Calculated properties

crystal	space group	theory	volume [Å³ per atom]	experimental value
1T-HfTe2	P-3m1	BEEF-vdW	32.4	-
Ru2Si3	Pbcn	PBE0	13.5	volume 13.45 Å³/atom (diffraction)
InAlP2	I-42d	r²SCAN+D3	22.6	-
Rb2CO3	P21/c, #14	PET-MAD (a learned potential that was trained on r²SCAN), at its own relaxed structure and not DFT's	18.1	volume 17.97 Å³/atom (diffraction)
B2 NiGa	-	vdW-DF3-opt2	12.2	volume 12.09 Å³/atom (diffraction)
Na2In2GeSe6	Cc, #9	r²SCAN+rVV10	28.4	volume 28.33 Å³/atom (293 K, diffraction)
MnNi	P4/mmm	vdW-DF3-opt2	11.3	volume 11.89 Å³/atom (diffraction)
Sc2Co	I4/mcm, #140	PBE0	19.6	volume 19.04 Å³/atom (diffraction)
B2 TiCo	Pm-3m	r2SCAN meta-GGA	13.4	-
HoRh	Pm-3m	MS2	19.0	volume 19.44 Å³/atom (diffraction)
rutile MgF2	P42/mnm	GGA-PBE	11.4	volume 10.87 Å³/atom (diffraction)
CdMoTeO6	P-421m, #113	rVV10	14.5	volume 14.07 Å³/atom (293 K, diffraction)
RuGa2	Fddd, #70	MACE-MPA-0 (a learned potential that was trained on PBE), at its own relaxed structure and not DFT's	14.4	-
A15 Zr3Au	-	r2SCAN meta-GGA	20.9	volume 20.64 Å³/atom (diffraction)
beta-pyrochlore RbOs2O6	-	vdW-DF-cx	14.5	volume 14.34 Å³/atom (2 K, diffraction)
2H-MoSe2	P63/mmc	BEEF-vdW	22.5	-
rock salt TiN	-	r²SCAN+rVV10	9.4	volume 9.51 Å³/atom (diffraction)
rock salt LiH	-	HSE06+D3	7.1	volume 8.16 Å³/atom (diffraction)
cubic Laves phase PrPt2	-	GGA-PBEsol	19.2	volume 19.09 Å³/atom (diffraction)
orthorhombic LaInO3	Pnma, #62	BEEF-vdW	14.6	volume 13.97 Å³/atom (295 K, diffraction)
Na2In2GeS6	Cc, #9	HSE06+D3	23.9	volume 25.07 Å³/atom (293 K, diffraction)
Lu5Si3	P63/mcm, #193	optB88-vdW	22.4	volume 22.35 Å³/atom (diffraction)
1T-SnS2	-	HSE06 hybrid DFT	26.3	-
stephanite (Ag5SbS4)	-	optB86b-vdW	20.6	volume 20.80 Å³/atom (diffraction)
Fe2Ge3	P-4c2	HSEsol	14.1	-
alpha-Mn2O3	Pbca, #61	PBE0	10.4	volume 10.44 Å³/atom (diffraction)
CeCu2Si2	I4/mmm, #139	vdW-DF3-opt2	16.2	volume 16.59 Å³/atom (198 K, diffraction)
CaAlSiN3	Cc, #9	HSEsol	11.5	-
Cd4As2Br3	Pa-3, #205	LAK	30.5	volume 27.95 Å³/atom (150 K, diffraction)
C15 LaRu2	Fd-3m	HSE06+D3	17.7	volume 19.05 Å³/atom (diffraction)
antifluorite K2O	Fm-3m	HSE06 hybrid DFT	21.7	volume 22.22 Å³/atom (diffraction)
monazite-type SrCrO4	-	SCAN	14.1	volume 14.26 Å³/atom (diffraction)